DFT results

When monoclinic InGa₅Se₂S₄ (Cm) is calculated with rVV10, the heat of formation is -0.7 eV atom⁻¹. When the Sb(Sn) defect in tetragonal SrMg₂SnSi (I4mm) (substitution level 1/5) is calculated with OFR2 (remark: doubtful: it includes the strain energy of another functional's geometry), the substitution energy is -0.3 eV. When the Znᵢ⁰ defect in tetragonal Ca₂Zn₃Ga₄Al (P4̄m2) (supercell size: 30 atoms) is calculated with r2SCAN, the maximum host-atom displacement is 0.700 Å. We ran HSE06 on the α-MnO₂(110) surface (thickness t = 20.6 Å) (remark: not the ground state) and found that its calculated energy band gap is 1.6 eV. In experiments on bulk MnO2 (α, I4/m), the band gap is 1.3 eV. When rhombohedral Zr₂AlC (R3̄m) is calculated with PBEsol, the average DOS within approximately ±0.2 eV of the Fermi level is 0.365 states/eV per atom and the avg. Fermi velocity vF is 4.417 10⁵ m/s. We ran N12 on the Ir(Sc)⁰ defect in cubic ScFeIrRh (F4̄3m) (32-atom simulation cell, with respect to the elemental phases) (remark: doubtful: it includes the strain energy of another functional's geometry) and found that its energy of formation is 2.6 eV. We ran HSE06 on the (100) surface of MoPt3 (I4/mmm) (5.8 Å film) and found that its average DOS within approximately ±0.2 eV of the Fermi level is 0.472 states/eV per atom. We ran PBEsol on the cubic Fe₃Sn(111) surface (Pm3̄m) (thickness t = 4.3 Å) and found that its largest local spin magnetic moment μ_spin is 2.493 Bohr magnetons. When the S(O) defect (site 4 of 4) in monoclinic La₂ZnO₄ (C2/m) (with 2.5% sulfur) is calculated with HSE06, the calculated largest energy gap near the Fermi level is 4.293 eV and the calculated energy separation between the highest filled and lowest empty states is 4.293 eV. We ran HSE06 on the Teᵢ⁰ defect in monoclinic Ag₃Te (C2/m) (32-atom cell, Te-rich growth conditions) (remark: doubtful: it includes the strain energy of another functional's geometry) and found that its energy of formation is 3.6 eV. We ran HSE12s on the Bi(Mg) defect in AlB2-type MgB₂ (substitution level 1/8) and found that its average DOS within approximately ±0.4 eV of the Fermi level is 0.170 states/eV per atom. When the V(Se)⁰ defect (next to 3 Hg and 1 Zn) in orthorhombic ordered Hg₀.₅Zn₀.₅Se (Pmn2₁) (32-atom simulation cell, with respect to the elemental phases) is calculated with PET-MAD-S 1.6+D3(BJ) (machine-learned potential), the energy of formation is 1.6 eV. When the monoclinic Ag₂Ga₂SSe₃(100) surface (C2) (thickness t = 5.4 Å) is calculated with PBEsol, the CBM depth below vacuum is 4.7 eV. When the (11-20) surface of Cd5S2Se3 (R3m) (6.3 Å film) is calculated with vdW-DF3-opt2, the IP is 5.9 eV. When B substituting for C in MnCO3 (P2/c) (1 in 6) is calculated with r2SCAN (remark: not the ground state), the lattice parameter along the a axis is 3.778 Å, the lattice constant b is 4.782 Å, the lattice constant c is 6.017 Å, the mean dopant-site bond length (CN = 3) is 1.377 Å and the relative change in mean atomic volume is -1.901 %. When the monoclinic IrTe₅(010) surface (C2/m) (thickness t = 10.2 Å) is calculated with MS1, the work function is 4.8 eV. When the monoclinic YZr₅N₆(010) surface (C2/m) (thickness t = 4.9 Å) is calculated with PBEsol, the average DOS within approximately ±0.2 eV of the Fermi level is 0.588 states/eV per atom. We ran HISS on the double perovskite Sr₂LuNbO₆(010) surface (thickness t = 11.6 Å) (remark: doubtful: it includes the strain energy of another functional's geometry) and found that its E_surf is 1.3 J m-2. We ran PBEsol on the Cᵢ⁰ defect in trigonal Hf₃Ti₂W₃C₄ (P3m1) (supercell size: 48 atoms) and found that its average DOS within approximately ±0.4 eV of the Fermi level is 0.715 states/eV per atom. We ran HSE06 on monoclinic ScPb₂ (P2₁/m) and found that its cell volume per atom is 26 Å^3/atom. When the B(Pt) defect in sudovikovite (PtSe₂) (substitution level 1/9) is calculated with r2SCAN+rVV10 (remark: doubtful: it includes the strain energy of another functional's geometry), the substitution energy is 2.6 eV. We ran vdW-DF-cx on monoclinic ScNi₈P₂ (C2/m) (remark: doubtful: it includes the strain energy of another functional's geometry) and found that its heat of formation is -0.5 eV atom⁻¹. When monoclinic K₂Na₃AuO₄ (C2/m) is calculated with HSE06, the calculated largest energy gap near the Fermi level is 3.275 eV and the calculated energy separation between the highest filled and lowest empty states is 3.275 eV. We ran r2SCAN on rhombohedral IrRu₃O₈ (R3̄) and found that its ρ is 9.033 g cm⁻³, its ⟨dNN⟩ is 1.981 Å, its lattice parameter along the a axis is 6.871 Å, its lattice constant c is 8.409 Å, its mean nearest-neighbour (NN) distance of ruthenium for a coordination number of 6 is 1.984 Å and its mean nearest-neighbour (NN) distance of iridium for a coordination number of 6 is 2.002 Å. We ran LDA on the tetragonal CaNiSb₂(100) surface (P4/nmm) (thickness t = 6.5 Å) and found that its average DOS within approximately ±0.2 eV of the Fermi level is 0.770 states/eV per atom. We ran r2SCAN on the Bi(In) defect in alpha′-Ag₃In (Pm3̄m) (substitution level 1/8) (remark: doubtful) and found that its substitution energy is 0.7 eV. We ran mTASK on trigonal In₂AlPAs₂ (P3̄m1) and found that its average DOS within approximately ±0.2 eV of the Fermi level is 0.423 states/eV per atom. When the K(In)⁰ defect (site 2 of 2) in monoclinic CsKIn₂I₄ (P2/m) (32-atom simulation cell, with respect to the elemental phases) is calculated with HSE06 (remark: doubtful: it includes the strain energy of another functional's geometry), the energy of formation is -2.3 eV. When B substituting for N (site 1 of 5) in Hf3TiN4 (C2/m) (1 in 24) is calculated with r2SCAN, the average DOS within approximately ±0.4 eV of the Fermi level is 0.336 states/eV per atom. We ran LDA on orthorhombic Cs₂AlH₃F₂ (Amm2) and found that its polycrystalline shear modulus in the Voigt-Reuss-Hill approximation is 18.54 GPa, its E_Hill is 45.78 GPa, its Hill-averaged Poisson ratio is 0.235, its longitudinal acoustic velocity (polycrystalline average) is 3.751 km/s, its transverse wave speed cT in a polycrystalline solid is 2.209 km/s and its elastic Debye temperature θD is 276.9 K. We ran r2SCAN+D3(BJ)-ATM on the rhombohedral CdS(112̄0) surface (R3m) (thickness t = 8.2 Å) and found that its CBM depth below vacuum is 4.1 eV. When CdS (P63mc) is measured, the electron affinity is 4.8 eV (single crystal, photoemission). We ran HSE12s on a neutral W vacancy (next to 2 S and 4 Se) in TaW3SSe7 (Cm) (24-atom cell) (remark: doubtful: the average over energy may be far from the value at the Fermi level itself, and can even change the other way) and found that its average DOS within approximately ±0.4 eV of the Fermi level is 0.246 states/eV per atom.